Formula & Space group & Case & Functional & Remark & Calculated band gap [eV] & expt. \\
\hline
triclinic C₂₂H₂₄S₂ & P1̄ & at 0.5 GPa & LDA & - & 2.71 & - \\
Cd3S2Se & C2/c & - & r2SCAN & - & 0.32 & - \\
FePd6Ir & P4/mmm & - & OFR2 & - & 0.00 & - \\
cubic intermetallic Hf₄NiPd₇Zn₄ & P4̄3m & on the lattice of Hf4NiPd7Sn4 & MGGAC & - & 0.00 & - \\
monoclinic C₅H₈S₃ & C2/c & - & TASK & - & 2.91 & - \\
Ba2PtNiSe6 & Fm-3m & - & HSE12 & - & 0.00 & - \\
cubic lead metasilicate & Pm3̄m & - & HSE06 & - & 2.83 & - \\
cubic intermetallic IrPb₂ & Fm3̄m & on the lattice of IrSn2 & rev-vdW-DF2 & - & 0.00 & - \\
monoclinic intermetallic FeAuBi₄ & P2/m & on the lattice of FeAuSb4 & HSE06 & - & 0.00 & - \\
tetragonal GaBa₂O₃Br & P4/nmm & - & vdW-DF-C09 & - & 1.58 & - \\
rhombohedral lanthanum gallate & - & - & DD-RSH-CAM & - & 6.62 & LaGaO3 (orthorhombic perovskite, Pnma): band gap = 4.4 eV \\
trigonal intermetallic Sc₂CuIn₃ & P3m1 & - & HSE06 & - & 0.00 & - \\
inverse perovskite InLa₃N & - & +4.5% biaxial strain in the (001) plane, other dimensions held & SCAN & - & 0.00 & - \\
tetragonal vanadium monoxide & P4/nmm & - & HSE06 & - & 0.00 & - \\
tetragonal HfTi₃CN₃ & P4/mmm & - & rev-vdW-DF2 & - & 0.00 & - \\
zircon-type scandium vanadate & - & -2.4% uniaxial strain along [001] & HSE06 & - & 4.34 & unstrained ScVO4 (I41/amd): optical gap = 3.49 eV (77 K, lowest band of the luminescence excitation spectrum) \\
cubic magnesium rhodium sulfide MgRh₂S₄ & Fd3̄m & - & LDA & - & 0.83 & - \\
orthorhombic intermetallic Au₂Ag₆Bi & Immm & +0.75% shear strain between [100] and [001] & r2SCAN & - & 0.00 & - \\
Fe4MnPdPt4Ni2 & P4mm & - & HSE06 & - & 0.00 & - \\
rhombohedral SrB₂PbO₆ & R3̄ & +3% biaxial strain in the (0001) plane, other dimensions held & HSE06 & - & 3.33 & - \\
rhombohedral strontium fluorosilicate & R3̄ & - & HSE06 & doubtful: it relaxed to a cell whose proportions differ from the given one's by over 8% & 9.53 & - \\
M-niobium(V) oxide & I4/mmm & - & LDA & - & 1.51 & Nb2O5 (phase not stated): band gap = 3.4 eV (n-type) \\
trigonal intermetallic NiAgPd₂In₂ & P3m1 & +1% biaxial strain in the (11-20) plane & HSE06 & - & 0.00 & - \\
triclinic cesium calcium tin oxide Cs₂CaSnO₄ & P1̄ & P2/m order & HSE06 & - & 3.61 & - \\